Computed values

HLE16 gives Se substituting for O in AgNCO (P21/m) (1 in 8) a computed maximum gap around the Fermi energy of 3.700 eV and a computed energy gap between occupied and unoccupied states of 3.700 eV.

HSE06 hybrid DFT predicts that CdZn2STe2 (#44) has a computed maximum gap around the Fermi energy of 1.593 eV and a computed energy gap between occupied and unoccupied states of 1.593 eV.

HSE06 hybrid DFT predicts that stannite-type Cu2HgGeTe4 has a computed maximum gap around the Fermi energy of 0.487 eV and a computed energy gap between occupied and unoccupied states of 0.487 eV.

HSE06 hybrid DFT gives tetragonal SrHfO3 a computed maximum gap around the Fermi energy of 5.710 eV and a computed energy gap between occupied and unoccupied states of 5.710 eV. When SrHfO3 (cubic perovskite, Pm-3m) is measured, the band gap is 6.1 eV.

HSEsol predicts that substitutional sulfur on the oxygen site (site 5 of 5) in SiO2 (#36) (doped with 6.25% sulfur) has a computed maximum gap around the Fermi energy of 6.141 eV and a computed energy gap between occupied and unoccupied states of 6.141 eV. As measured, undoped SiO2 (phase not stated) has a band gap of 9.0 eV (indirect).

GW (G0W0 from r2SCAN) gives ZnN4H8Cl2 (#12) a computed maximum gap around the Fermi energy of 7.146 eV and a computed energy gap between occupied and unoccupied states of 7.146 eV.

r2SCAN+D4+SOC gives a neutral selenium-on-sulfur antisite defect (next to 4 Cd) in Cd4HgS2Se3 (#1) (periodic cell with 30 atoms) a computed maximum gap around the Fermi energy of 0.720 eV and a computed energy gap between occupied and unoccupied states of 0.720 eV.

HSE06 hybrid DFT predicts that In3Ga4P4As3 (#160) has a computed maximum gap around the Fermi energy of 0.923 eV and a computed energy gap between occupied and unoccupied states of 0.923 eV.

HISS+SOC predicts that substitutional bromine on the iodine site in a sheet of ThNI (doped with 25% bromine) has a computed maximum gap around the Fermi energy of 4.315 eV and a computed energy gap between occupied and unoccupied states of 4.315 eV.

HSE06 hybrid DFT predicts that RbFeS2 (#71) has a computed maximum gap around the Fermi energy of 2.470 eV, a computed energy gap between occupied and unoccupied states of 2.470 eV and a maximum atom-resolved spin moment of 3.630 μB. As measured, RbFeS2 (C2/c) has an ordered moment of 1.83 μB (for Fe, ordered moment quoted from Bronger and co-workers).

HSE06 hybrid DFT predicts that a neutral aluminum vacancy defect in Ga5AlN6 (#25) (periodic cell with 48 atoms) has a computed maximum gap around the Fermi energy of 1.066 eV, a computed energy gap between occupied and unoccupied states of 1.065 eV, a total spin magnetic moment of the cell of 3 μB and a maximum atom-resolved spin moment of 0.584 μB.

r2SCANh predicts that ThPbI5Br (#9) has a computed maximum gap around the Fermi energy of 3.342 eV and a computed energy gap between occupied and unoccupied states of 3.342 eV.

WC gives a free-standing 2D crystal of WMoSeTe3 a computed maximum gap around the Fermi energy of 1.078 eV and a computed energy gap between occupied and unoccupied states of 1.078 eV.

HSE06 hybrid DFT predicts that a neutral mercury vacancy defect in CdHgSTe (#24) (periodic cell with 32 atoms) has a computed maximum gap around the Fermi energy of 0.797 eV and a computed energy gap between occupied and unoccupied states of 0.000 eV.

sX-LDA gives a neutral nitrogen vacancy defect (next to 1 B) in Ga2BN3 (#44) (periodic cell with 30 atoms) a computed maximum gap around the Fermi energy of 2.273 eV, a computed energy gap between occupied and unoccupied states of 0.603 eV, a total spin magnetic moment of the cell of 1 μB and a maximum atom-resolved spin moment of 0.221 μB.

MVS predicts that substitutional bismuth on the sulfur site (next to 5 Gd) in GdS2 (#14) (substitution level 1/16) has a computed maximum gap around the Fermi energy of 0.469 eV and a computed energy gap between occupied and unoccupied states of 0.469 eV.